Simulation summary

Na₃VSSe₃ (R3m) was studied in r2SCAN meta-GGA, where its shear modulus (VRH average) equals 3.16 GPa, its Young's modulus (Voigt–Reuss–Hill average) equals 8.44 GPa, its single-crystal elastic constant C11 equals 12.00 GPa, its single-crystal elastic constant C12 equals 4.96 GPa and its single-crystal elastic constant C13 equals 8.00 GPa.
Ti₂AlC MAX phase was studied in PET-OMat-S (machine-learned potential), where its shear modulus (VRH average) equals 111.2 GPa, its Young's modulus (Voigt–Reuss–Hill average) equals 261.7 GPa, its single-crystal elastic constant C11 equals 291.1 GPa, its single-crystal elastic constant C12 equals 68.12 GPa, its single-crystal elastic constant C13 equals 48.59 GPa and its single-crystal elastic constant C33 equals 299.8 GPa. In experiments on it, the shear modulus is 118 GPa (polycrystal, ultrasonic speeds of sound) and the Young's modulus is 277 GPa (MAX phase).
Within r2SCAN+D3(BJ), ScSCl (Pmmn) is found to have a shear modulus (VRH average) of 23.92 GPa, a Young's modulus (Voigt–Reuss–Hill average) of 58.00 GPa and a Hill-averaged Poisson ratio of 0.212.
Within PET-OMAD-S (machine-learned potential), Na₂SrCdSb₂ (P4̄m2) is found to have a shear modulus (VRH average) of 10.24 GPa, a Young's modulus (Voigt–Reuss–Hill average) of 26.69 GPa, a single-crystal elastic constant C11 of 42.78 GPa, a single-crystal elastic constant C12 of 12.09 GPa, a single-crystal elastic constant C13 of 12.15 GPa and a single-crystal elastic constant C33 of 44.54 GPa.